{"formula": "modderite (CoAs)", "observed": "volume 13.52 Å³/atom (diffraction)", "xc": "PBE", "atomic volume [Å³/atom]": 13.5}
{"formula": "LaCu2", "sg": "P6/mmm", "case": "(11-20) surface, 8.5 Å film", "xc": "PBEsol", "electron work function [eV]": 3.51}
{"formula": "LaYB4C4", "sg": "P4/m", "xc": "r2SCAN", "atomic volume [Å³/atom]": 11.0}
{"formula": "ScSi2NbO8", "sg": "I-4m2", "case": "neutral V_{Si} defect (site 2 of 2), 36-atom host supercell", "xc": "HSE06", "calculated largest energy gap near the Fermi level [eV]": 3.160, "calculated HOMO-LUMO energy gap ΔEHL [eV]": 3.160}
{"formula": "Pd3In", "sg": "Pm-3m", "case": "(111) surface, 6.8 Å film", "xc": "LDA", "DOS within ~0.2 eV of EF [states/eV per atom]": 0.816}
{"formula": "MnAu2", "sg": "I4/mmm", "case": "(110) surface, 7.1 Å thin film", "xc": "PBEsol", "surface formation energy [J/m²]": 1.21}
{"formula": "alpha-MgCl2", "sg": "R-3m", "case": "isolated sheet, 1-layer slab", "observed": "bulk MgCl2 (R-3m): band gap 9.2 eV", "xc": "PBE+D3", "calculated direct band gap [eV]": 6.014}
{"formula": "BiSbSeTe2", "sg": "P1", "case": "neutral V_{Sb} defect (next to 4 Se and 2 Te), 30-atom supercell, referenced to the pure elements", "xc": "LDA", "E_form [eV]": 1.75}
{"formula": "In3GaAlAs5", "sg": "R3m", "case": "(11-20) surface, 6.3 Å thin film", "xc": "PBE", "calculated band gap [eV]": 0.42}
{"formula": "Cd4SeTe3", "sg": "Cm", "xc": "r2SCAN", "atomic volume [Å³/atom]": 33.6}
{"formula": "chalcopyrite AgAlSe2", "xc": "MACE-MPA-0 (machine-learned potential)", "maximum zone-centre vibrational frequency of the computational cell [cm^-1]": 342.5}
{"formula": "K2RhF6", "case": "(10-10) slab, thickness ≈ 10 Å", "xc": "PBEsol", "lattice constant a [Å]": 4.648, "lattice constant b [Å]": 5.713, "average nearest-neighbour interatomic distance [Å]": 2.096, "separation of the outermost nuclei along the surface normal [Å]": 8.113}
{"formula": "W2MoSi6", "sg": "C2/m", "case": "(001) surface, 13.4 Å thin film", "xc": "r2SCAN", "DOS within ~0.2 eV of EF [states/eV per atom]": 0.345}
{"formula": "KSb2", "sg": "C2/m", "case": "(010) surface, 8.4 Å thin film", "xc": "r2SCAN", "average nearest-neighbour interatomic distance [Å]": 3.050, "slab thickness d between the centres of the outermost atoms [Å]": 6.769, "shortest interatomic distance d_min [Å]": 2.734}
{"formula": "SiGeC14", "sg": "Imm2", "xc": "PBE0@PBE", "calculated band gap [eV]": 3.17}
{"formula": "Zr3TaSe8", "sg": "P2/m", "xc": "PBE+D3(BJ)", "DOS within ~0.4 eV of EF [states/eV per atom]": 0.297}